Calculations on chalcopyrite CuGaS$_{2}$ with vdW-DF3-opt2 yield a rigidity modulus μ of the isotropic aggregate of 35.4 GPa, an E$_{iso}$ of 92.7 GPa, an effective isotropic Poisson ratio of 0.309, a stiffness matrix element C11 of 109 GPa, a stiffness matrix element C12 of 65.5 GPa and a stiffness matrix element C13 of 66.6 GPa.
With vdW-DF2, we obtain for Cs$_{2}$AgBiCl$_{6}$ double perovskite (Fm$\bar{3}$m, no. 225) a rigidity modulus μ of the isotropic aggregate of 8.73 GPa, an E$_{iso}$ of 23.4 GPa, an effective isotropic Poisson ratio of 0.339, a stiffness matrix element C11 of 39.8 GPa, a stiffness matrix element C12 of 16.5 GPa and a stiffness matrix element C13 of 16.5 GPa. Measurements on it find a C11 of 42.8 GPa (single crystal, 293 K, Brillouin light scattering) and a C12 of 21.2 GPa (single crystal, 293 K, Brillouin light scattering).
Calculations on TbB4 (P4/mbm) with optB88-vdW yield a rigidity modulus μ of the isotropic aggregate of 145 GPa, an E$_{iso}$ of 343 GPa, an effective isotropic Poisson ratio of 0.185, a stiffness matrix element C11 of 443 GPa, a stiffness matrix element C12 of 79.7 GPa and a stiffness matrix element C13 of 39.5 GPa.
Calculations on orthorhombic perovskite NdScO$_{3}$ with HSE06+D3 yield a rigidity modulus μ of the isotropic aggregate of 94.0 GPa, an E$_{iso}$ of 241 GPa, an effective isotropic Poisson ratio of 0.282, a stiffness matrix element C11 of 304 GPa, a stiffness matrix element C12 of 121 GPa and a stiffness matrix element C13 of 139 GPa.
Calculations on cattierite (CoS$_{2}$) with BEEF-vdW yield a rigidity modulus μ of the isotropic aggregate of 63.1 GPa, an E$_{iso}$ of 158 GPa, an effective isotropic Poisson ratio of 0.254, a stiffness matrix element C11 of 181 GPa, a stiffness matrix element C12 of 69.9 GPa and a stiffness matrix element C13 of 69.9 GPa.
With BLYP, we obtain for antifluorite Mg$_{2}$Sn (Fm$\bar{3}$m, no. 225) a rigidity modulus μ of the isotropic aggregate of 26.9 GPa, an E$_{iso}$ of 64.8 GPa, an effective isotropic Poisson ratio of 0.202, a stiffness matrix element C11 of 66.7 GPa, a stiffness matrix element C12 of 21.0 GPa and a stiffness matrix element C13 of 21.0 GPa. Measurements on it find a shear modulus of 34.2 GPa (Voigt average from measured stiffnesses), a C11 of 82.4 GPa and a C12 of 20.8 GPa (sound velocities).
With BLYP, we obtain for CaPtO$_{3}$ (Cmcm, no. 63) a rigidity modulus μ of the isotropic aggregate of 63.0 GPa, an E$_{iso}$ of 163 GPa, an effective isotropic Poisson ratio of 0.297, a stiffness matrix element C11 of 303 GPa, a stiffness matrix element C12 of 74.3 GPa and a stiffness matrix element C13 of 47.2 GPa.
With rev-vdW-DF2, we obtain for fluorite-type SrCl2 (Fm-3m) a rigidity modulus μ of the isotropic aggregate of 14.5 GPa, an E$_{iso}$ of 38.6 GPa, an effective isotropic Poisson ratio of 0.329, a stiffness matrix element C11 of 73.0 GPa, a stiffness matrix element C12 of 19.9 GPa and a stiffness matrix element C13 of 19.9 GPa. Experimentally, it has a shear modulus of 14.41 GPa (fluorite, 298 K, Hill average of single-crystal constants, Brillouin scattering elastic constants), a Poisson's ratio of 0.327 (fluorite, single crystal, 298 K, isotropic Hill average from single-crystal elastic constants, Brillouin scattering), a C11 of 70.2 GPa and a C12 of 17.3 GPa (195 K, ultrasonic pulse echo).
With B3LYP, we obtain for chalcopyrite AgGaS$_{2}$ a rigidity modulus μ of the isotropic aggregate of 23.3 GPa, an E$_{iso}$ of 61.5 GPa, an effective isotropic Poisson ratio of 0.321, a stiffness matrix element C11 of 79.6 GPa, a stiffness matrix element C12 of 46.3 GPa and a stiffness matrix element C13 of 47.6 GPa. Experimentally, AgGaS2 (I-42d) has a shear modulus of 19 GPa, a Young's modulus of 52 GPa, a Poisson's ratio of 0.37, a C11 of 86.5 GPa (chalcopyrite), a C12 of 58.4 GPa (tetragonal, single crystal, 298 K) and a C13 of 59.2 GPa (chalcopyrite, Brillouin scattering).
With DFT (r2SCAN), we obtain for NaCl a rigidity modulus μ of the isotropic aggregate of 18.2 GPa, an E$_{iso}$ of 45.1 GPa, an effective isotropic Poisson ratio of 0.239, a stiffness matrix element C11 of 62.7 GPa, a stiffness matrix element C12 of 11.9 GPa and a stiffness matrix element C13 of 11.9 GPa. As measured, it has a shear modulus of 14.7 GPa (295 K, Voigt-Reuss-Hill average of measured elastic constants), a Young's modulus of 40 GPa (rock salt), a Poisson's ratio of 0.252 (halite), a C11 of 49 GPa (rock-salt, 298 K) and a C12 of 12.4 GPa (rock-salt, single crystal, 298 K).
With OFR2, we obtain for RhAs3 (Im-3) a rigidity modulus μ of the isotropic aggregate of 81.7 GPa, an E$_{iso}$ of 204 GPa, an effective isotropic Poisson ratio of 0.249, a stiffness matrix element C11 of 255 GPa, a stiffness matrix element C12 of 76.2 GPa and a stiffness matrix element C13 of 76.2 GPa.
With r2SCAN0, we obtain for KTP-type RbTiO(PO$_{4}$) a rigidity modulus μ of the isotropic aggregate of 59.6 GPa, an E$_{iso}$ of 148 GPa, an effective isotropic Poisson ratio of 0.244, a stiffness matrix element C11 of 180 GPa, a stiffness matrix element C12 of 48.6 GPa and a stiffness matrix element C13 of 52.9 GPa.
Calculations on bcc Na with BLYP yield a rigidity modulus μ of the isotropic aggregate of 2.34 GPa, an E$_{iso}$ of 6.35 GPa, an effective isotropic Poisson ratio of 0.355, a stiffness matrix element C11 of 8.0 GPa, a stiffness matrix element C12 of 7.0 GPa and a stiffness matrix element C13 of 7.0 GPa. When it is measured, the shear modulus is 2.53 GPa, the Young's modulus is 6.8 GPa (bcc, 298 K), the Poisson's ratio is 0.342 (bcc), the C11 is 7.39 GPa (cubic, single crystal, 299 K) and the C12 is 6.1 GPa (bcc, single crystal, 298 K).
Calculations on rutile CoF$_{2}$ with revPBE yield a rigidity modulus μ of the isotropic aggregate of 22.5 GPa, an E$_{iso}$ of 62.2 GPa, an effective isotropic Poisson ratio of 0.383, a stiffness matrix element C11 of 92.0 GPa, a stiffness matrix element C12 of 86.4 GPa and a stiffness matrix element C13 of 72.2 GPa. Experiment gives it a shear modulus of 39.2 GPa (single crystal, Voigt-Reuss-Hill average of measured single-crystal constants) and a Poisson's ratio of 0.347 (rutile, 298 K, Hill average from single-crystal elastic constants, ultrasonic pulse).
Calculations on CeVO$_{4}$ (I4$_{1}$/amd, no. 141) with DFT (PBEsol) yield a rigidity modulus μ of the isotropic aggregate of 43.0 GPa, an E$_{iso}$ of 115 GPa, an effective isotropic Poisson ratio of 0.342, a stiffness matrix element C11 of 216 GPa, a stiffness matrix element C12 of 37.3 GPa and a stiffness matrix element C13 of 80.0 GPa.
Calculations on C14 TiCr$_{2}$ with MS2 yield a rigidity modulus μ of the isotropic aggregate of 69.0 GPa, an E$_{iso}$ of 187 GPa, an effective isotropic Poisson ratio of 0.356, a stiffness matrix element C11 of 335 GPa, a stiffness matrix element C12 of 156 GPa and a stiffness matrix element C13 of 161 GPa.
Calculations on half-Heusler TiCoSb with RPBE yield a rigidity modulus μ of the isotropic aggregate of 72.7 GPa, an E$_{iso}$ of 184 GPa, an effective isotropic Poisson ratio of 0.268, a stiffness matrix element C11 of 245 GPa, a stiffness matrix element C12 of 76.0 GPa and a stiffness matrix element C13 of 76.0 GPa. Measurements on it find a Young's modulus of 196 GPa (half-Heusler, polycrystal, PEM).
With vdW-DF2, we obtain for rhombohedral LiNbO$_{3}$ (R3c, no. 161) a rigidity modulus μ of the isotropic aggregate of 58.3 GPa, an E$_{iso}$ of 148 GPa, an effective isotropic Poisson ratio of 0.266, a stiffness matrix element C11 of 186 GPa, a stiffness matrix element C12 of 62.2 GPa and a stiffness matrix element C13 of 60.6 GPa. In experiments on it, the shear modulus is 66.86 GPa (trigonal, single crystal, 298 K, Hill average of single-crystal constants, adiabatic, ultrasonic pulse), the Young's modulus is 170 GPa, the Poisson's ratio is 0.25, the C11 is 198 GPa (single crystal, constant electric field, ultrasonic velocity), the C12 is 55 GPa (single crystal, 298 K) and the C13 is 75.2 GPa (single crystal, constant electric field).
With BLYP, we obtain for hexagonal ReB$_{2}$ a rigidity modulus μ of the isotropic aggregate of 249 GPa, an E$_{iso}$ of 588 GPa, an effective isotropic Poisson ratio of 0.183, a stiffness matrix element C11 of 591 GPa, a stiffness matrix element C12 of 130 GPa and a stiffness matrix element C13 of 114 GPa. In experiments on it, the shear modulus is 276 GPa (polycrystal, 300 K, resonant ultrasound spectroscopy), the Young's modulus is 661 GPa (hexagonal ReB2 type, 295 K, resonant ultrasound spectroscopy), the Poisson's ratio is 0.163 (polycrystal, 300 K, resonant ultrasound spectroscopy), the C11 is 674 GPa (hexagonal ReB2 type, 295 K, resonant ultrasound spectroscopy), the C12 is 192 GPa (hexagonal ReB2 type, 295 K, resonant ultrasound spectroscopy) and the C13 is 185 GPa (295 K, resonant ultrasound spectroscopy).
Calculations on scheelite-type BaWO$_{4}$ with AM05 yield a rigidity modulus μ of the isotropic aggregate of 24.2 GPa, an E$_{iso}$ of 63.7 GPa, an effective isotropic Poisson ratio of 0.315, a stiffness matrix element C11 of 91.3 GPa, a stiffness matrix element C12 of 50.1 GPa and a stiffness matrix element C13 of 39.6 GPa.
Calculations on Nb$_{2}$CAs MAX phase (P6$_{3}$/mmc, no. 194) with LAK yield a rigidity modulus μ of the isotropic aggregate of 125 GPa, an E$_{iso}$ of 312 GPa, an effective isotropic Poisson ratio of 0.243, a stiffness matrix element C11 of 332 GPa, a stiffness matrix element C12 of 107 GPa and a stiffness matrix element C13 of 149 GPa.
With DFT (r2SCAN), we obtain for SrIn$_{2}$As$_{2}$ (P6$_{3}$/mmc, no. 194) a rigidity modulus μ of the isotropic aggregate of 32.6 GPa, an E$_{iso}$ of 81.0 GPa, an effective isotropic Poisson ratio of 0.241, a stiffness matrix element C11 of 96.0 GPa, a stiffness matrix element C12 of 27.0 GPa and a stiffness matrix element C13 of 31.2 GPa.
With PBE0, we obtain for hcp Ti a rigidity modulus μ of the isotropic aggregate of 84.8 GPa, an E$_{iso}$ of 209 GPa, an effective isotropic Poisson ratio of 0.232, a stiffness matrix element C11 of 242 GPa, a stiffness matrix element C12 of 76.5 GPa and a stiffness matrix element C13 of 69.5 GPa. Measurements on it find a shear modulus of 45.6 GPa (α (hcp), 293 K), a Young's modulus of 110 GPa (approximate), a Poisson's ratio of 0.34 (hcp), a C11 of 162 GPa (hcp alpha, single crystal, ultrasonic), a C12 of 92 GPa (hcp alpha, single crystal, ultrasonic) and a C13 of 69 GPa (hcp).
Calculations on Be$_{3}$Mn$_{4}$Si$_{3}$O$_{12}$S (P$\bar{4}$3n, no. 218) with hybrid DFT (HSE06) yield a rigidity modulus μ of the isotropic aggregate of 49.0 GPa, an E$_{iso}$ of 130 GPa, an effective isotropic Poisson ratio of 0.323, a stiffness matrix element C11 of 175 GPa, a stiffness matrix element C12 of 95.4 GPa and a stiffness matrix element C13 of 95.4 GPa.
Calculations on Mo$_{2}$BC (Cmcm, no. 63) with DFT-LDA yield a rigidity modulus μ of the isotropic aggregate of 206 GPa, an E$_{iso}$ of 517 GPa, an effective isotropic Poisson ratio of 0.256, a stiffness matrix element C11 of 580 GPa, a stiffness matrix element C12 of 228 GPa and a stiffness matrix element C13 of 246 GPa. Measurements on it find a Young's modulus of 460 GPa (orthorhombic).
With optB86b-vdW, we obtain for B2 TlBr a rigidity modulus μ of the isotropic aggregate of 11.3 GPa, an E$_{iso}$ of 29.4 GPa, an effective isotropic Poisson ratio of 0.307, a stiffness matrix element C11 of 42.4 GPa, a stiffness matrix element C12 of 16.9 GPa and a stiffness matrix element C13 of 16.9 GPa. Experiment gives it a shear modulus of 8.8 GPa, a Young's modulus of 23 GPa, a Poisson's ratio of 0.32, a C11 of 37.6 GPa (cubic, single crystal, 298 K) and a C12 of 15 GPa (CsCl type).
Calculations on Ti$_{2}$InC MAX phase with BLYP yield a rigidity modulus μ of the isotropic aggregate of 83.6 GPa, an E$_{iso}$ of 201 GPa, an effective isotropic Poisson ratio of 0.202, a stiffness matrix element C11 of 252 GPa, a stiffness matrix element C12 of 60.3 GPa and a stiffness matrix element C13 of 45.7 GPa.
With revPBE+D3, we obtain for WB4 (P63/mmc) a rigidity modulus μ of the isotropic aggregate of 233 GPa, an E$_{iso}$ of 561 GPa, an effective isotropic Poisson ratio of 0.203, a stiffness matrix element C11 of 595 GPa, a stiffness matrix element C12 of 134 GPa and a stiffness matrix element C13 of 104 GPa.
Calculations on AlB2-type CrB2 (P6/mmm) with SCAN yield a rigidity modulus μ of the isotropic aggregate of 199 GPa, an E$_{iso}$ of 464 GPa, an effective isotropic Poisson ratio of 0.168, a stiffness matrix element C11 of 629 GPa, a stiffness matrix element C12 of 89.9 GPa and a stiffness matrix element C13 of 72.7 GPa. As measured, it has a shear modulus of 175 GPa (single crystal, 300 K, rectangular parallelepiped resonance), a Young's modulus of 540 GPa, a Poisson's ratio of 0.206 (single crystal, 300 K, rectangular parallelepiped resonance), a C11 of 583.7 GPa (single crystal, 300 K, rectangular parallelepiped resonance), a C12 of 117.3 GPa (single crystal, 300 K, rectangular parallelepiped resonance) and a C13 of 119.7 GPa (single crystal, 300 K, rectangular parallelepiped resonance).
With r2SCAN+D3, we obtain for karrooite (MgTi2O5) (Cmcm) a rigidity modulus μ of the isotropic aggregate of 79.9 GPa, an E$_{iso}$ of 209 GPa, an effective isotropic Poisson ratio of 0.308, a stiffness matrix element C11 of 339 GPa, a stiffness matrix element C12 of 162 GPa and a stiffness matrix element C13 of 114 GPa. Measurements on MgTi2O5 (Cmcm) find a Young's modulus of 250 GPa (298 K).
With DFT (PBE), we obtain for rocksalt HfN a rigidity modulus μ of the isotropic aggregate of 152 GPa, an E$_{iso}$ of 383 GPa, an effective isotropic Poisson ratio of 0.259, a stiffness matrix element C11 of 572 GPa, a stiffness matrix element C12 of 111 GPa and a stiffness matrix element C13 of 111 GPa. Experiment gives HfN (Fm-3m) a shear modulus of 174 GPa (rock salt), a Young's modulus of 464 GPa (NaCl type), a Poisson's ratio of 0.25 (cubic), a C11 of 679 GPa (295 K, neutron scattering) and a C12 of 119 GPa (295 K, neutron scattering).
Calculations on spodumene (LiAlSi$_{2}$O$_{6}$) with PBE+D3 yield a rigidity modulus μ of the isotropic aggregate of 78.9 GPa, an E$_{iso}$ of 199 GPa, an effective isotropic Poisson ratio of 0.261, a stiffness matrix element C11 of 216 GPa, a stiffness matrix element C12 of 90.8 GPa and a stiffness matrix element C13 of 104 GPa. Experimentally, it has a shear modulus of 72 GPa (spodumene, single crystal, 298 K, isotropic aggregate value) and a Poisson's ratio of 0.26 (spodumene, isotropic Voigt-Reuss-Hill average from single-crystal elastic constants). Experimentally, LiAlSi2O6 (keatite type, P41212) has a Young's modulus of 118 GPa (ceramic).